Simulation summary

Q: What does PET-OMat-S (machine-learned potential) give for ordered Ga₀.₂₅Al₀.₇₅P₀.₅As₀.₅ (space group #6)?
A: The atomic volume is 22 Å^3/atom.

Q: What does PBE give for Cu2V4O11 (space group C2/m)?
A: The atomic volume is 11 Å^3/atom.

Q: What does PBE give for TiSnBa₂O₆ (space group #38)?
A: The atomic volume is 14 Å^3/atom.

Task: estimate the r2SCAN result for TaTiSiGe (space group Pmm2).
Answer: atomic volume 16 Å^3/atom

Task: estimate the PBE+D3(BJ) result for SnVSe₄ (space group #164).
Answer: atomic volume 22 Å^3/atom

Task: estimate the PBEsol result for Zr₂PbCaS₆ (space group #25).
Answer: atomic volume 25 Å^3/atom

Task: estimate the MACE-MPA-0 (machine-learned potential) result for Ti₂ZrPb₃O₉ (space group #65) (under 4.5 GPa pressure).
Answer: atomic volume 13 Å^3/atom

Q: What does PET-OMat-S (machine-learned potential) give for ZnCdB4H16 (space group Cmm2)?
A: The atomic volume is 9 Å^3/atom.

As measured, In (I4/mmm) at ambient pressure has a volume of 25.49 Å³/atom (diffraction).
Q: What does r2SCAN give for face-centered tetragonal indium metal (under 2 GPa pressure)?
A: The atomic volume is 25 Å^3/atom.

In the lab, unstrained Te (P3121) shows a volume of 34.00 Å³/atom (diffraction).
Task: estimate the r2SCAN+D3(BJ)-ATM result for t-tellurium (ε_biax = +0.8% in the (0001) plane).
Answer: atomic volume 35 Å^3/atom

Task: estimate the PBE result for Pt2Ge (space group P63/mmc).
Answer: atomic volume 16 Å^3/atom

Task: estimate the PET-OMat-S+D3(BJ) (machine-learned potential) result for W4S3Se5 (space group Cm) (-3% uniaxial strain along [010]).
Answer: atomic volume 19 Å^3/atom